Q: What does r²SCAN give for α-ThSi2-type lanthanum disilicide?
A: The formation energy per atom is -0.70 eV atom⁻¹.
Measurements on it find a formation enthalpy of -44.4 kcal/mol, or -0.642 eV/atom (298 K).

Q: What does revTPSS give for lanthanum oxysulfate [C2/c]?
A: The formation energy per atom is -2.72 eV atom⁻¹.

Task: estimate the optB88-vdW result for Ba3Gd2P4S16 [Pbcn].
Answer: formation energy per atom -1.28 eV atom⁻¹

Task: estimate the PBE result for rock-salt strontium selenide [Fm$\bar{3}$m].
Answer: formation energy per atom -2.07 eV atom⁻¹
Measurements on SrSe (Fm-3m) find a formation enthalpy of -385.8 kJ/mol (298 K).

Task: estimate the PBE+U result for zircon lutetium orthovanadate.
Answer: formation energy per atom -3.13 eV atom⁻¹

Task: estimate the vdW-DF2 result for niobium subcarbide [Pnma].
Answer: formation energy per atom -0.41 eV atom⁻¹
As measured, Nb2C (β) has a formation enthalpy of -195 kJ/mol (298.15 K).

Task: estimate the PET-OMATPES (a learned potential that was trained on r2SCAN), at its own relaxed structure and not DFT's result for L21 Co$_2$TiAl.
Answer: formation energy per atom -0.62 eV atom⁻¹
When it is measured, the formation enthalpy is -220 kJ/mol, or -0.57 eV/atom (powder, 298 K, high-temperature direct synthesis calorimetry).

Task: estimate the optB88-vdW result for A15 V3Si [Pm-3n].
Answer: formation energy per atom -0.41 eV atom⁻¹
Experiment gives it a formation enthalpy of -150.7 kJ/mol, or -0.3905 eV/atom (cubic).

Q: What does vdW-DF3-opt2 give for sodium indate [R$\bar{3}$m]?
A: The formation energy per atom is -1.80 eV atom⁻¹.

Q: What does rev-vdW-DF2 give for rock-salt thorium monosulfide?
A: The formation energy per atom is -1.95 eV atom⁻¹.
In experiments on ThS (Fm-3m), the formation enthalpy is -395.4 kJ/mol (298.15 K).

Task: estimate the optB86b-vdW result for TlAsS$_2$ [P2$_1$/c].
Answer: formation energy per atom -0.29 eV atom⁻¹

Task: estimate the PBE0 result for rock-salt YSb [Fm-3m].
Answer: formation energy per atom -1.40 eV atom⁻¹
In the lab, YSb (Fm-3m) shows a formation enthalpy of -249.3 kJ/mol (powder, high-temperature direct synthesis calorimetry).